Calculated properties

formula	space group	theory	calculated E_gap [eV]	measured
anti-ReO3 Cu3N	-	DFT-HSE06	0.87	band gap 1.75 eV
CoTeI	P3m1	DFT-HSE06	0.87	-
LaNaCs2P2	P-4m2	DFT-HSE06	2.18	-
Zn3Pd2Ba	Cmcm	DFT-r2SCAN	0.00	-
Hf2Ir2Sn	P4/mbm	DFT-PBE	0.00	-
PdCu2Cl4	P2_1/c	DFT-HSE06	1.23	-
ilmenite-type MgGeO3	-	r²SCANh	5.92	MgGeO3 (Pbca): optical gap 5.68 eV (polycrystal, 295 K, diffuse reflectance)
TlLi2Sb	Fm-3m	DFT-PBE	0.26	-
NaRhSb	P4/nmm	DFT-r2SCAN	0.00	-
InBi2O2F5	Cm	DFT-HSE06	3.86	-
InKSe2	I-42d	HSEsol	2.26	InKSe2 (C2/c): band gap 2.71 eV (film, UV/visible spectroscopy)
ZnCdBa2O2S2	I-4m2	DFT-HSE06	2.02	-